We ran DFT-PBEsol on Cd3PbS2Se2 (space group C2) (+4.5% shear deformation between [001] and [010]) and found that its lowest ω_opt(Γ) (< 0 if imaginary) is 33.53 cm-1, its mean electronic dielectric constant ε∞ is 7.253 and its polarization-averaged long-wavelength refractive index is 2.693. We ran DFT-HSE06 on Se2TlY (space group R-3m) and found that its calculated smallest direct gap is 2.600 eV. We ran r2SCAN+D3(BJ)-ATM on As3HfLaZn (space group P2_1/m) and found that its average DOS within approximately ±0.4 eV of the Fermi level is 0.113 states/eV per atom. We ran DFT-HSE06 on MgYZn (space group P-62m) and found that its calculated electronic band gap is 0.00 eV. When AuCu2Se4V (space group P-42m) is calculated with DFT-r2SCAN, the formation energy per atom is -0.48 eV atom⁻¹. When Mg3PbSeTe3 (space group Pmm2) is calculated with PET-MAD-S 1.6 (machine-learned potential), the volume is 35.0 Å3/atom. We ran SOGGA11 on rhombohedral O3V2 (uniaxially strained by +0.8% along [0001]) and found that its average DOS within approximately ±0.2 eV of the Fermi level is 0.630 states/eV per atom, its spin polarisation near the Fermi level is 56.45 % and its max. atomic spin moment ms is 1.060 Bohr magnetons. Experiment gives unstrained O3V2 (R-3c) an ordered moment of 1.2 μB (for V). We ran DFT-HSE06 on BiNb2Rh2Sb (space group P-4m2) and found that its volume is 20.1 Å3/atom. When Au6CdPd (space group I4/mmm) (at 4 gigapascals) is calculated with MS-B86bl (remark: doubtful), the average DOS within approximately ±0.2 eV of the Fermi level is 0.303 states/eV per atom. We ran HISS on Cd3Mg2S5 (space group Imm2) (+2% biaxial strain in (100), no Poisson relaxation) and found that its calculated electronic band gap is 3.03 eV. We ran rMS-RPBEl on Gd3ScO (space group Pm-3m) (-2.4% biaxial strain in the (001) plane) (remark: not the ground state) and found that its magnetic moment is 4.44 μB per atom. When Hf3Sb2 (space group R-3m) is calculated with DFT-PBEsol, the average DOS within approximately ±0.2 eV of the Fermi level is 0.713 states/eV per atom. When zircon-type CaCrO4 is calculated with DFT-PBEsol, the volume is 13.5 Å3/atom. When CaCrO4 (I41/amd) is measured, the volume is 13.89 Å³/atom (diffraction). We ran DFT-PBEsol on Pd4Ti (space group I4/m) and found that its resistivity ρ at 300 K is 66.7 μΩ cm. We ran PET-OMAD-S (machine-learned potential) on α-Li2O (uniaxially strained by +4.5% along [001]) and found that its volume is 8.3 Å3/atom. In the lab, unstrained Li2O (Fm-3m) shows a volume of 8.19 Å³/atom (diffraction). When GeMoTi (space group Pmmn) is calculated with optB88-vdW, the calculated electronic band gap is 0.00 eV.